First-principles data

r2SCAN+rVV10 predicts that Ba<sub>3</sub>SnSe<sub>3</sub>S [R3m] has a mean atomic volume of 34 Å^3/atom.
r2SCAN+rVV10 gives ZrNi<sub>6</sub>In<sub>2</sub>Ga<sub>4</sub> [P6/mmm] a mean atomic volume of 14 Å^3/atom.
r2SCAN0 gives LaSc7In8F48 [R-3] a mean atomic volume of 16 Å^3/atom.
r²SCAN predicts that Th<sub>2</sub>Rh<sub>2</sub>Pt<sub>4</sub>Ga [C2/m] has a mean atomic volume of 18 Å^3/atom.
r²SCAN predicts that ThMo<sub>6</sub>Te<sub>8</sub> [R-3] has a mean atomic volume of 25 Å^3/atom.
GGA-PBEsol gives bismuth diselenide (BiSe<sub>2</sub>) [P-3m1] a mean atomic volume of 26 Å^3/atom.
HSE gives V<sub>5</sub>O<sub>6</sub> [C2/c] a mean atomic volume of 10 Å^3/atom.
GGA-PBEsol gives Mg<sub>2</sub>MnTiN<sub>4</sub> [P2/m] a mean atomic volume of 9 Å^3/atom.
r2SCAN+rVV10 gives In2Se3 [R3m] a mean atomic volume of 27 Å^3/atom. In the lab, it shows a volume of 27.25 Å³/atom (diffraction).
r²SCAN predicts that Cs<sub>2</sub>PtTe<sub>2</sub>S [P-1] has a mean atomic volume of 38 Å^3/atom.
HSE gives Rb<sub>2</sub>BaPt<sub>2</sub>(CN)<sub>8</sub> [P4/mmm] a mean atomic volume of 21 Å^3/atom. Measurements on Rb2BaPt2(CN)8 (P4/mmm) find a volume of 20.13 Å³/atom (298 K, diffraction).
r2SCAN+rVV10 predicts that NaSi4As5 [P21/m] has a mean atomic volume of 24 Å^3/atom.